Computed values

DFT (PBEsol) run on orthorhombic Gd2Co2Si5Ge (space group Amm2) finished: average volume per atom = 15.6 Å3/atom
HSE06 hybrid DFT run on monoclinic InGaBAlP4 (space group Pm), uniaxially strained by -1.2% along [001] finished: average volume per atom = 19.1 Å3/atom
optPBE-vdW run on monoclinic Pb3SnS4 (space group C2/m) finished: average volume per atom = 27.0 Å3/atom
r2SCAN meta-GGA run on SnGeSSe (space group R3m), at 1.5 GPa finished: average volume per atom = 23.5 Å3/atom
SevenNet-l3i5 (machine-learned potential) run on tetragonal CsRb3S2 (space group P-4m2) finished: average volume per atom = 42.2 Å3/atom
DFT (PBEsol) run on tetragonal Li2MnSnSe4 (space group I-4), biaxial ε∥ = -1.5%, (001) plane finished: average volume per atom = 24.5 Å3/atom
DFT (PBEsol) run on trigonal SnGe2 (space group P-3m1), biaxial ε∥ = -1%, (0001) plane finished: average volume per atom = 26.3 Å3/atom
DFT (PBEsol) run on monoclinic Ta4AsP3 (space group Cm) finished: average volume per atom = 15.8 Å3/atom
HSE06 hybrid DFT run on tetragonal Rh2ZnIn (space group P4/mmm), biaxial ε∥ = +1%, (110) plane finished: average volume per atom = 15.0 Å3/atom
SevenNet-0 (machine-learned potential) run on In4NPAs2 (space group P3m1), +3% biaxial strain in the (10-10) plane finished: average volume per atom = 25.8 Å3/atom
DFT (PBEsol) run on triclinic Au2AlAsS4 (space group P1) finished: average volume per atom = 23.1 Å3/atom
SevenNet-0 (machine-learned potential) run on KLiS (space group P-6m2) finished: average volume per atom = 23.6 Å3/atom
HSE06 hybrid DFT run on NbAg3 (space group P4/nmm) finished: average volume per atom = 18.0 Å3/atom
DFT (PBEsol) run on tetragonal Rb2SF4Cl2 (space group I4/m) finished: average volume per atom = 24.1 Å3/atom
r2SCAN meta-GGA run on monoclinic IrN2 (space group P21/c), uniaxially strained by -1.2% along [010] finished: average volume per atom = 9.1 Å3/atom
Tersoff (force field) run on 21R-SiC (space group R3m), +2.4% uniaxial strain along [1-100] finished: average volume per atom = 10.5 Å3/atom [expt.: unstrained SiC (P3m1): volume 10.33 Å³/atom (diffraction)]